optB88-vdW gives TiTlBr6 (R-3) a volume of 31 Å^3/atom.

SCAN+rVV10 predicts that Zr3PtGa5 (P-62m) has a volume of 17 Å^3/atom.

HSE06+D3 gives Bi2Sb2STe5 (P2/m) (+1% biaxial strain in the (001) plane) a lattice constant a of 7.432 angstrom, a b lattice parameter of 4.296 angstrom, a cell parameter along the c axis of 10.40 angstrom, a mass density of 6.861 g cm⁻³, a mean NN distance of 3.004 angstrom and a minimum first-shell distance around Bi of 3.035 angstrom.

r2SCAN predicts that LaScCu2Ni2 (P-3m1) has an E_form of -0.3 eV/atom.

PBEsol gives Na2MnF6 (P-31m) an E_form of -2.6 eV/atom.

SevenNet-l3i5 (machine-learned potential) gives cubic Heusler Mn3Ge (Fm-3m) an E_form of -0.1 eV/atom.

PBEsol predicts that Ti2PtAl3 (Cmmm) has an E_form of -0.7 eV/atom.

r2SCAN predicts that Ga4BP5 (R3m) (under 6 GPa pressure) has a theoretical minimum direct band gap of 1.047 eV.

PBEsol predicts that defect chalcopyrite manganese selenogallate has a volume of 24 Å^3/atom. In experiments on it, the volume is 24.76 Å³/atom (diffraction).

PBEsol gives Mg3STe2 (Imm2) a wavenumber of the lowest-lying optical phonon at the Brillouin zone centre (negative if imaginary) of 49.95 1/cm, an average electronic part of the relative permittivity of 5.272 and a directionally averaged long-wavelength refractive index of 2.296.

r2SCAN+D3(BJ) gives C10H8P3O6V (C2) an E_form of -0.4 eV/atom.

r2SCAN+D3(BJ) predicts that C4OS5 (Pc) (at 8 GPa) has a theoretical minimum direct band gap of 1.453 eV.